Computed values

Compound	Space group	Case	Method	Remark	Result	experimental value
trigonal CdAl$_{2}$SnO$_{6}$	P$\bar{3}$m1	ε$_{biax}$ = -0.75% in the (0001) plane	PBE0	-	theoretical lowest direct band-gap energy E$_{dir}$ 1.218 eV	-
monoclinic HfTi$_{3}$O$_{8}$	Pm	ε$_{biax}$ = +2% in the (001) plane	GGA-PBEsol	-	electron effective mass 1.07 mₑ	-
tetragonal InPS$_{4}$	I$\bar{4}$	+2% [100] uniaxial strain	MACE-MPA-0 (machine-learned potential)	-	energy difference ΔE with respect to the unstrained lattice 0.666 meV/atom; uniaxial stress (tension positive) 0.409 GPa	-
monoclinic Ga$_{5}$AlP$_{3}$As$_{3}$	Pm	-	GFN1-xTB (tight binding)	-	average volume per atom 23 Å³/atom	-
rhombohedral Mg$_{4}$Zn$_{3}$O$_{7}$	R$\bar{3}$m	-1.5% [1$\bar{1}$00] uniaxial strain	SevenNet-0 (machine-learned potential)	-	average volume per atom 10 Å³/atom	-
orthorhombic WTiC	Pna2$_{1}$	-	PET-OMat-S (machine-learned potential)	-	lowest optical phonon frequency at Γ (imaginary shown as negative) 102.5 cm-1	-
rhombohedral Sn$_{4}$GeSeTe$_{4}$	R3m	ε$_{biax}$ = +1.2% in the (0001) plane	PET-OMAD-S (machine-learned potential)	-	average volume per atom 29 Å³/atom	-
GeAsSe	-	sheet	r²SCAN	-	lattice constant a 5.068 Å; cell parameter along the b axis 10.25 Å; average nearest-neighbor distance 2.395 Å; vertical distance between the top and bottom atoms 3.381 Å	-
cubic SnHfO$_{3}$	-	pressurized to 3 GPa	GGA-PBEsol	-	average volume per atom 14 Å³/atom	-
rhombohedral InSnPBr	R3m	-	optB88-vdW	without LO-TO splitting	top zone-centre optical mode 195 cm-1	-
monoclinic GeSiO$_{4}$	C2/c	-	GGA-PBEsol	-	lattice constant a 4.888 Å; cell parameter along the b axis 15.27 Å; length of lattice vector c 5.372 Å; crystal density 3.004 g/cc; average nearest-neighbor distance 1.654 Å; conventional-cell β 114.7 degrees	-
monoclinic In$_{2}$Sb$_{2}$SeTe$_{5}$	Pm	in the As$_{2}$Sb$_{2}$SeTe$_{5}$ lattice	PBE+D3(BJ)	-	average nearest-neighbor distance 2.891 Å; In-site bond length averaged over the 6 nearest neighbours 2.925 Å	-
monoclinic In$_{2}$GaAl$_{2}$Sb$_{5}$	Cm	ε$_{biax}$ = -1.5% in the (001) plane	HSE06@PBE	-	theoretical lowest direct band-gap energy E$_{dir}$ 0.979 eV	-
monoclinic Sb$_{2}$Ga$_{2}$P$_{3}$As	Pm	-	GGA-PBE	-	E$_{f}$ 0.0 eV atom⁻¹	-
ilmenite-type LiTaO$_{3}$	R$\bar{3}$	+3.6% shear deformation between [11$\bar{2}$0] and [0001]	SevenNet-0 (machine-learned potential)	-	energy difference ΔE with respect to the unstrained lattice 0.760 meV/atom; shearing stress 0.577 GPa	-
orthorhombic Cd$_{3}$Zn$_{3}$C$_{2}$Se$_{2}$	Cmm2	-	GGA-PBEsol	doubtful	electronic density of states near the Fermi level (within about 0.2 eV) 0.045 states/eV per atom	-
tetragonal WO$_{2}$Se	P4/mmm	-	PET-OMat-S (machine-learned potential)	-	average volume per atom 19 Å³/atom	-
tetragonal W$_{3}$MoO$_{12}$	P4	-1% [001] uniaxial strain	GGA-PBE	doubtful	orientationally averaged effective hole mass (harmonic average) 2.613 mₑ	-
cubic YGe$_{2}$TaO$_{6}$	Fm$\bar{3}$m	-	mBJ	-	theoretical energy band gap 2.3 eV	-
hexagonal RuCrCN	P$\bar{6}$m2	-	GGA-PBEsol	-	crystal density 8.439 g/cc; average nearest-neighbor distance 2.032 Å; lattice constant a 2.767 Å; length of lattice vector c 10.63 Å; Cr-site bond length averaged over the 6 nearest neighbours 2.007 Å	-
MoNbCN	Pmm2	-	GGA-PBE	-	average volume per atom 11 Å³/atom	-
chalcopyrite CdSiAs$_{2}$	-	-	r²SCAN	-	average volume per atom 24 Å³/atom	-
double perovskite Ba2CoWO6	-	-	DFT-LDA	-	electronic density of states near the Fermi level (within about 0.2 eV) 0.455 states/eV per atom; DOS spin polarization near E$_{F}$ -99.96 %; largest single-site spin moment (m$_{max}$) 2.526 μB	ordered moment 2 μB (cubic double perovskite, rock-salt ordered, powder, for Co, 2 K, neutron diffraction)
LaAsTe3	P21/m	+3% uniaxial strain along [100]	DFT-LDA	-	average volume per atom 30 Å³/atom	-